First-principles data

We ran DFT-LDA on aluminum nitride ((10-10)-plane biaxial strain: +0.8%) (remark: without LO-TO splitting) and found that its highest zone-center phonon is 726 cm⁻¹. Experimentally, AlN (F-43m) has a highest zone-centre phonon of 646 cm⁻¹ (film, infrared spectroscopic ellipsometry).
When rhombohedral CdPbSeTe in R3m is calculated with PET-OMat-S (machine-learned potential), the volume is 29.3 Å³ per atom.
When cubic gallium nitride is calculated with DFT (PBE), the volume is 11.9 Å³ per atom. In experiments on GaN (P63mc), the volume is 11.52 Å³/atom (diffraction).
We ran r2SCAN meta-GGA on TlSe-type TlInS2 in I4/mcm (+1.5% shear strain between [001] and [100]) and found that its mean distance to the nearest neighbour is 2.710 Å, its shortest distance from S to its first shell of neighbours is 2.497 Å and its longest distance from S to its first shell of neighbours is 2.500 Å.
We ran DFT-LDA on a nanosheet of manganese phosphorus trisulfide (remark: not the ground state) and found that its work function is 5.07 eV.
When hexagonal AlC2V3 in P6_3/mmc is calculated with DFT (PBEsol), the volume is 10.7 Å³ per atom.
When KTaO3 in Pm-3m (+3% uniaxial strain along [110]) is calculated with WC, the calculated band gap is 2.02 eV. When unstrained KTaO3 (perovskite, Pm-3m) is measured, the band gap is 3.5 eV.
We ran PET-OMat-S (machine-learned potential) on trigonal AuCdSn2 in P-3m1 ((10-10)-plane biaxial strain: -1.5%) and found that its volume is 26.3 Å³ per atom.